Calculated properties

Formula	Space group	System	measured	Theory	Remark	Result
MgCdGeSiO6	R3, #146	+3% (0001) biaxial strain, out-of-plane dimension fixed	-	r²SCAN	-	hole mass (harmonic mean over directions) 2.244 m_e; energy relative to the unstrained cell 27.98 meV/atom; mean in-plane stress, positive in tension 14.45 GPa
LaBiAl2O6	P42/mcm	-	-	r²SCAN	-	hole mass (harmonic mean over directions) 1.061 m_e; energy relative to the I-42m order 3.101 meV/atom
Cs2Pb2Cl3Br3	Pmmm, #47	ε_[010] = +1.6%, uniaxial	-	GGA-PBEsol	-	hole mass (harmonic mean over directions) 0.157 m_e; energy relative to the unstrained cell 1.314 meV/atom; uniaxial stress, positive in tension 0.765 GPa
GaIn3O6	R3, #146	-	-	GGA-PBEsol	doubtful	hole mass (harmonic mean over directions) 1.681 m_e
Li2GeO3	Cmc2_1, #36	(010) in-plane biaxial strain of -0.5%	-	PBE+D3(BJ)	doubtful	hole mass (harmonic mean over directions) 2.911 m_e
Hf3ZrS8	C2/m, #12	-	-	PBE+D3(BJ)	-	hole mass (harmonic mean over directions) 0.649 m_e
HfZrSe4	Pmmn	-	-	GGA-PBE	-	hole mass (harmonic mean over directions) 0.266 m_e
tungstenite (WS2)	P6_3/mmc, #194	(0001) in-plane biaxial strain of +1.5%	WS2 (single layer, P63/mmc): hole mass 0.4 m_e (monolayer, film, 110 K, ARPES)	GFN1-xTB (tight binding)	-	hole mass (harmonic mean over directions) 0.595 m_e; energy relative to the unstrained cell 5.552 meV/atom; mean in-plane stress, positive in tension 3.385 GPa
Mg2CdZn5Se8	R3m, #160	(0001) in-plane biaxial strain of -3%	-	MS2	-	hole mass (harmonic mean over directions) 0.478 m_e
Cd4TeSeS2	Cm	-	-	MS2	-	hole mass (harmonic mean over directions) 0.302 m_e
BaTiO2S	Pmm2, #25	-	-	GGA-PBE	doubtful	hole mass (harmonic mean over directions) 0.859 m_e
h-BN	-	ε_[11-20] = +1%, uniaxial	-	GFN1-xTB (tight binding)	doubtful	hole mass (harmonic mean over directions) 1.260 m_e